{"formula": "Cd3Pt4Zn", "sg": "I4/mmm, tetragonal", "xc": "PBEsol", "C33 [GPa]": 221.7, "C44 [GPa]": 73.99, "Poisson's ratio (Voigt–Reuss–Hill average)": 0.353, "longitudinal sound velocity vl (polycrystalline) [km/s]": 4.054, "shear sound speed (polycrystalline) [km/s]": 1.931, "θD from elastic constants [K]": 256.7}
{"formula": "CoBiS", "sg": "Pmn21, orthorhombic", "xc": "HSE06", "remark": "without LO-TO splitting", "highest-frequency Γ mode without LO–TO splitting [cm-1]": 341}
{"formula": "Sr2ZrTiO6", "sg": "C2/m, monoclinic", "xc": "r2SCAN", "remark": "doubtful", "conduction-band effective mass [m_e]": 0.76}
{"formula": "Ca2FeAgO6", "sg": "R-3, rhombohedral", "xc": "r2SCAN", "density of states within about 0.2 eV of the Fermi energy [states/eV per atom]": 0.320, "spin polarization near the Fermi level [%]": -0.14, "max. atomic spin moment ms [Bohr magnetons]": 2.653}
{"formula": "LiHF", "sg": "C2/m, monoclinic", "xc": "PBEsol+D4", "remark": "without LO-TO splitting", "highest-frequency Γ mode without LO–TO splitting [cm-1]": 4116}
{"formula": "Mg2Rh4AlSi", "sg": "P4/mmm", "xc": "AM05", "remark": "doubtful: it includes the strain energy of another functional's geometry", "formation energy [eV atom⁻¹]": -0.8}
{"formula": "InAl5As3P3", "sg": "P3m1, trigonal", "case": "biaxial ε∥ = -2%, (0001) plane", "xc": "PBEsol", "mean atomic volume [Å3/atom]": 22}
{"formula": "Hf2SSe3", "sg": "P-1", "case": "on the lattice of Ti2SSe3", "xc": "rVV10", "remark": "without LO-TO splitting", "highest-frequency Γ mode without LO–TO splitting [cm-1]": 315}
{"formula": "wolframite-type zinc tungsten oxide", "case": "uniaxial strain ε = +1% along [010]", "xc": "DD-RSH-CAM", "calculated energy gap [eV]": 5.7}
{"formula": "SrZrP2O8", "sg": "P-3m1, trigonal", "xc": "SCAN", "mean atomic volume [Å3/atom]": 14}
{"formula": "CdIn2GeN4", "sg": "I-42m, tetragonal", "case": "cell parameters taken from ZnIn2GeN4", "xc": "HSE06", "calculated direct band gap [eV]": 1.528}
{"formula": "magnesium difluoride", "sg": "Fd-3m, cubic", "xc": "LDA", "calculated energy gap [eV]": 6.6, "measured": "MgF2 (P42/mnm): band gap = 12.4 eV (reflectance)"}
{"formula": "Cs4Mg2Pb2As3P", "sg": "Fmm2, orthorhombic", "xc": "HSE12s", "calculated energy gap [eV]": 0.0}
{"formula": "Ta3NbGa4", "sg": "Cm, monoclinic", "xc": "r2SCAN", "crystal density [g/cm³]": 11.69, "mean nearest-neighbour (NN) spacing [Å]": 2.521, "a-axis length [Å]": 7.030, "b-axis lattice constant [Å]": 7.467, "c [Å]": 5.253, "lattice angle β of the conventional cell [degrees]": 109.5}
{"formula": "cubic zinc telluride", "xc": "CAM-B3LYP", "calculated energy gap [eV]": 4.7, "measured": "band gap = 2.25 eV (sphalerite, at Γ)"}
{"formula": "TiTa2C3", "sg": "Immm, orthorhombic", "case": "cell parameters taken from HfTa2C3", "xc": "MS2", "density of states within about 0.2 eV of the Fermi energy [states/eV per atom]": 0.314}
{"formula": "Co4AlIn2Ge", "sg": "Pmmm, orthorhombic", "xc": "r2SCAN", "average distance d_avg from In to the 14 nearest atoms [Å]": 2.767}
{"formula": "RbMg4P2As", "sg": "P4/mmm, tetragonal", "xc": "MN15-L", "conduction-band effective mass [m_e]": 0.40}
{"formula": "In2AlGaSe6", "sg": "P1, triclinic", "xc": "PBEsol+D3(BJ)", "calculated energy gap [eV]": 0.9}
{"formula": "Pb4CdS3Se2", "sg": "I4mm, tetragonal", "case": "biaxial ε∥ = +0.75%, (110) plane", "xc": "WC", "remark": "doubtful: the gap is so narrow that the bands may be crossed or inverted", "calculated energy gap [eV]": 0.1}
{"formula": "MgZn4Se3Te2", "sg": "R3m, rhombohedral", "case": "biaxial ε∥ = +2%, (0001) plane", "xc": "PET-OMat-S (machine-learned potential)", "energy relative to the unstrained structure [meV/atom]": 5.911, "mean in-plane stress σ∥ (positive = tensile) [GPa]": 1.706}
{"formula": "AlBN2", "sg": "Pmn21", "case": "at 4 GPa", "xc": "HSE06", "calculated energy gap [eV]": 5.7}
{"formula": "Be3ZnSeTe3", "sg": "Pm, monoclinic", "xc": "BEEF-vdW", "calculated direct band gap [eV]": 1.613}
{"formula": "Ti4CuAg", "sg": "P4/mmm, tetragonal", "case": "cell parameters taken from Ti4AuAg", "xc": "HSE06", "density of states within about 0.2 eV of the Fermi energy [states/eV per atom]": 0.401}